We ran SevenNet-0 (machine-learned potential) on Y$_2$C$_3$N$_6$ (C2/m, monoclinic) and found that its Hill-averaged shear modulus G$_H$ is 37.51 GPa, its VRH Young's modulus is 100.5 GPa, its Poisson's ratio ν$_H$ in the Hill approximation is 0.340, its longitudinal wave velocity of the polycrystalline aggregate is 6.713 km/s, its speed of sound (shear waves, polycrystal) is 3.304 km/s and its θ$_D$ from the mean sound velocity is 468.7 K.

We ran HSE06 on CdCo$_2$O$_3$ (P3m1, trigonal) (remark: not the ground state) and found that its Hill-averaged shear modulus G$_H$ is 29.88 GPa, its VRH Young's modulus is 83.12 GPa, its c$_{11}$ is 176.3 GPa, its c$_{12}$ is 100.7 GPa, its c$_{13}$ is 92.35 GPa and its c$_{33}$ is 224.4 GPa.

When GaN (P6$_3$/mmc, hexagonal) is calculated with PBEsol, the Hill-averaged shear modulus G$_H$ is 53.20 GPa, the VRH Young's modulus is 147.7 GPa, the energy relative to wurtzite is 574.2 meV/atom and the Poisson's ratio ν$_H$ in the Hill approximation is 0.388. In the lab, GaN (P63mc) shows a shear modulus of 123 GPa (isotropic average of measured elastic constants), a Young's modulus of 295 GPa (nanoindentation) and a Poisson's ratio of 0.18 (single crystal, 298 K).

We ran PET-OMAD-S (machine-learned potential) on ordered Cs$_{0.25}$K$_{0.75}$Cl (Cmmm, orthorhombic) and found that its Hill-averaged shear modulus G$_H$ is 8.67 GPa, its VRH Young's modulus is 21.99 GPa, its Poisson's ratio ν$_H$ in the Hill approximation is 0.268, its longitudinal wave velocity of the polycrystalline aggregate is 3.338 km/s, its speed of sound (shear waves, polycrystal) is 1.880 km/s and its θ$_D$ from the mean sound velocity is 193.8 K.